{"formula": "Ta2RhSi2", "sg": "P4/mbm", "xc": "DFT-r2SCAN", "mass density [g cm⁻³]": 11.73, "mean distance to the closest neighbouring atom [Å]": 2.453, "a-axis length [Å]": 6.247, "unit-cell parameter c [Å]": 3.779, "mean bond length between the Ta site and its 15 nearest neighbours [Å]": 2.931}
{"formula": "ordered AlSb₀.₅As₀.₅", "sg": "#115", "case": "periodic 4/4 multilayer", "xc": "DFT-r2SCAN", "mass density [g cm⁻³]": 3.998, "mean distance to the closest neighbouring atom [Å]": 2.559, "a-axis length [Å]": 4.198, "unit-cell parameter c [Å]": 23.63, "average bond length from As to its 4 closest atoms [Å]": 2.499, "average bond length from Sb to its 4 closest atoms [Å]": 2.637}
{"formula": "Ta₄Ga₂CN", "sg": "#164", "xc": "DFT-r2SCAN", "mass density [g cm⁻³]": 13.30, "mean distance to the closest neighbouring atom [Å]": 2.338, "a-axis length [Å]": 3.022, "unit-cell parameter c [Å]": 14.03, "mean bond length between the Ga site and its 12 nearest neighbours [Å]": 2.911}
{"formula": "SrLa", "sg": "#187", "xc": "DFT-r2SCAN", "mass density [g cm⁻³]": 4.170, "mean distance to the closest neighbouring atom [Å]": 3.962, "a-axis length [Å]": 3.962, "unit-cell parameter c [Å]": 6.636, "mean bond length between the Sr site and its 12 nearest neighbours [Å]": 3.996}
{"formula": "Nb₃Ir", "sg": "#223", "xc": "DFT-r2SCAN", "mass density [g cm⁻³]": 11.46, "mean distance to the closest neighbouring atom [Å]": 2.650, "a-axis length [Å]": 5.148, "average bond length from Ir to its 12 closest atoms [Å]": 2.878, "measured": "density = 11.52 g/cm³, a = 5.135 Å (A15)"}
{"formula": "Cd₃Sn₂SeTe₄", "sg": "#107", "xc": "DFT-r2SCAN", "mass density [g cm⁻³]": 6.711, "mean distance to the closest neighbouring atom [Å]": 2.936, "a-axis length [Å]": 4.363, "unit-cell parameter c [Å]": 30.27, "mean bond length between the Cd site and its 6 nearest neighbours [Å]": 3.046}
{"formula": "Ag₂CuSnS₄", "sg": "#42", "xc": "DFT-PBEsol", "mass density [g cm⁻³]": 5.101, "mean distance to the closest neighbouring atom [Å]": 2.335, "a-axis length [Å]": 7.652, "lattice parameter b [Å]": 7.655, "unit-cell parameter c [Å]": 11.70, "mean bond length between the Cu site and its 4 nearest neighbours [Å]": 2.258}
{"formula": "NiAu₂Zn", "sg": "#99", "xc": "DFT-r2SCAN", "mass density [g cm⁻³]": 14.69, "mean distance to the closest neighbouring atom [Å]": 2.572}
{"formula": "SrMoS₄", "sg": "#88", "xc": "DFT-r2SCAN", "mass density [g cm⁻³]": 3.286, "mean distance to the closest neighbouring atom [Å]": 2.342, "a-axis length [Å]": 6.351, "unit-cell parameter c [Å]": 15.63, "average distance from the S site to its first coordination shell [Å]": 2.192}
{"formula": "RbNaZnO₂", "sg": "#107", "xc": "DFT-HSE06", "mass density [g cm⁻³]": 3.386, "mean distance to the closest neighbouring atom [Å]": 2.052, "a-axis length [Å]": 3.949, "unit-cell parameter c [Å]": 12.95, "mean bond length between the Na site and its 5 nearest neighbours [Å]": 2.762}
{"formula": "BiSbSe₂Te", "sg": "#8", "xc": "r2SCAN+D3(BJ)", "mass density [g cm⁻³]": 6.841, "mean distance to the closest neighbouring atom [Å]": 2.908, "a-axis length [Å]": 20.01, "lattice parameter b [Å]": 4.165, "unit-cell parameter c [Å]": 7.230, "conventional-cell β [deg]": 96.87}
{"formula": "Ga2O3", "sg": "Ia-3", "xc": "DFT-HSE06", "mass density [g cm⁻³]": 6.271, "mean distance to the closest neighbouring atom [Å]": 1.938, "a-axis length [Å]": 9.260, "mean bond length between the Ga site and its 6 nearest neighbours [Å]": 1.996, "measured": "Ga2O3 (Ia-3): a = 9.255 Å (film, X-ray diffraction); Ga2O3 (α (corundum), R-3c): density = 6.4762 g/cm³ (297 K, X-ray density)"}